crystal, symmetry, system, theory, remark, volume [Å³/atom], observed
BaCaTi₂O₆, No. 123, +0.5% uniaxial strain along [110], r²SCAN, -, 12.2, -
Hf₃ZrO₈, No. 1, -1.5% biaxial strain in the (001) plane, MACE-MPA-0 (machine-learned potential), -, 11.2, -
TiTaGeSi3, C2, -, GGA-PBEsol, -, 14.5, -
W₂Si₃C₅, No. 160, +1% uniaxial strain along [0001], PET-OMAD-S (machine-learned potential), -, 11.3, -
SiSn, I-4m2, -, GGA-PBEsol, -, 21.0, -
HfTi3Si2Ge2, Pm, -, GGA-PBEsol, -, 15.9, -
9R-BaMnO₃, No. 166, -, GGA-PBEsol, not the ground state, 12.7, volume 12.93 Å³/atom (diffraction)
Zn4Te2SSe, C2, C2 order, GGA-PBEsol, -, 24.1, -
SiGe, No. 166, -, GGA-PBE, -, 22.0, -
Sn3SiO8, Cmmm, at 20 GPa, GGA-PBE, -, 10.4, -
BiFeO3, Pm-3m, -, LAK, doubtful, 12.3, BiFeO3 (R3c): volume 12.48 Å³/atom (diffraction)
delta-NbNi₃, -, +1.2% biaxial strain in the (010) plane, r²SCAN, -, 12.2, unstrained NbNi3 (Pmmn): volume 12.44 Å³/atom (diffraction)
CdMgS₂, No. 156, -, PET-OMat-S (machine-learned potential), -, 24.6, -
MgHg₃O₄, No. 6, -, MACE-MPA-0 (machine-learned potential), -, 16.8, -
face-centered cubic Rh, -, -, PW91, -, 14.2, volume 13.75 Å³/atom (diffraction)
Sc2Cd3SnO8, Cm, +2% uniaxial strain along [001], r²SCAN, -, 14.0, -
YAlN₂, No. 187, -, LDA, -, 13.5, -
In, No. 229, -, SCAN, -, 26.7, In (I4/mmm): volume 26.02 Å³/atom (diffraction)
W₂SeS₆O₃, No. 65, -, GGA-PBEsol, -, 21.2, -
C11b Cr2Al, I4/mmm, -, r²SCAN, -, 12.3, -
TaW₆, No. 139, -1.5% biaxial strain in the (001) plane, GFN1-xTB (tight binding), -, 16.5, -
Ge₄C, No. 119, -, GFN1-xTB (tight binding), -, 19.2, -
Cs₄HfPbCl₁₂, No. 166, -, GGA-PBE, -, 34.5, -
cubic perovskite BaTiO₃, -, -2.4% uniaxial strain along [110], r²SCAN, -, 12.6, unstrained BaTiO3 (Pm-3m): volume 12.86 Å³/atom (diffraction)
NbW₂MoSe₈, No. 44, -, PBE+D3(BJ), -, 20.0, -
HgBr₂, No. 137, -3% biaxial strain in the (001) plane, LDA, -, 30.1, unstrained HgBr2 (Cmc21): volume 32.73 Å³/atom (diffraction)
SrPbSiGeO₆, No. 47, -1.5% biaxial strain in the (001) plane, GGA-PBEsol, -, 10.3, -
Hf₃SnO₈, No. 38, -, GGA-PBEsol, -, 11.1, -
Pb₇S₆Se, No. 12, -1% uniaxial strain along [001], GGA-PBE, -, 27.4, -
zinc-blende GaN, -, -, revTPSS, -, 11.6, GaN (P63mc): volume 11.52 Å³/atom (diffraction)
Nb2Se5, I4/mmm, at 2 GPa, CHGNet 0.3.0 (machine-learned potential), -, 39.9, -
V2NPO, P2/m, -, GGA-PBE, -, 14.9, -